Computed values

crystal; space group; method; average volume per atom [Å³/atom]; measured
NaPdPS4; #140; r²SCAN+rVV10; 22.9; volume 23.33 Å³/atom (diffraction)
zircon-type LuCrO4; -; r²SCAN+U; 12.6; volume 12.71 Å³/atom (diffraction)
CsKP3; Fmmm; HSEsol; 30.5; -
Zn4Cr3O13; P-43m; r²SCAN+U; 26.1; -
PtReF6; #12; r²SCAN; 14.4; -
PbZrS3; #62; PBE; 25.2; volume 23.63 Å³/atom (diffraction)
Sc3Mn3Fe10As8; #99; r²SCAN; 15.1; -
YScCl3; #12; r²SCAN+rVV10; 23.5; -
TlRa2PaO6; #186; r²SCAN; 18.4; -
LiTi2V2O6; #12; HSE06; 9.9; -
K2MnI4; #121; r²SCAN+U; 59.7; -
Mn4Ni3CuSb4; P-43m; r²SCAN; 17.4; -